{"compound": "KNbWO6", "space_group": "Imma", "method": "DFT (r2SCAN)", "volume per atom [Å³/atom]": 15}
{"compound": "trigonal CsRa2SbBr2", "space_group": "P-3m1", "method": "r²SCAN+rVV10", "theoretical bandgap [eV]": 1.3}
{"compound": "rhombohedral ZnFeInO4", "space_group": "R3m", "method": "r²SCAN+U+rVV10", "energy lowering from the most stable collinear to a spiral spin structure [meV per magnetic atom]": 13.7, "turn angle per unit length of the magnetic spiral [° per nm]": 361, "spin-spiral wavelength λ [Å]": 10, "canting angle from collinear alignment of the spin spiral's closest spins that rotate relative to each other [degrees]": 60}
{"compound": "tetragonal ThOTe", "space_group": "P4/nmm", "method": "r²SCANh", "volume per atom [Å³/atom]": 24, "observed": "volume 21.27 Å³/atom (100 K, diffraction)"}
{"compound": "tetragonal Li3Mn3CN2", "space_group": "P4/nmm", "method": "DFT (r2SCAN)", "density ρ [g/cm3]": 4.07, "atomisation energy per atom [eV/atom]": 3.84, "density of states at the Fermi level [per eV per atom]": 0.241}
{"compound": "cubic LiTiPtIn", "space_group": "F-43m", "system": "start: HSE06", "method": "GW (G₀W₀@HSE06)", "theoretical bandgap [eV]": 1.2}
{"compound": "Sc3Pd2CuAl3", "space_group": "P-62m", "method": "DFT (r2SCAN)", "net spin moment [μB/atom]": 0.0}
{"compound": "monoclinic CaMnTc2O6", "space_group": "P2_1/m", "method": "r²SCAN+U", "volume per atom [Å³/atom]": 11}
{"compound": "orthorhombic BaSr2As2", "space_group": "Pnma", "method": "DFT (r2SCAN)", "ΔE_f [eV/atom]": -1.3}
{"compound": "monoclinic ScTi2Cl6", "space_group": "C2", "method": "r²SCAN+U+rVV10", "density ρ [g/cm3]": 2.90}
{"compound": "TlFeCl3", "space_group": "Cmmm", "method": "r²SCAN+U+rVV10 fit to orders", "magnon bandwidth from energy mapping [meV]": 32, "paramagnetic Curie temperature θ_p by total-energy mapping of magnetic orders [K]": -304, "spin-wave velocity (total-energy mapping) [km s⁻¹]": 14.3, "observed": "TlFeCl3 (P63/mmc): Curie-Weiss temperature -5.5 K (fit below about 80 K)"}
{"compound": "Mg2ZnBeSe4", "space_group": "I-4", "method": "DD-r²SCANH with spin-orbit coupling", "lowest direct band-to-band transition energy minus band gap in DD-r2SCANH [eV]": 0.00}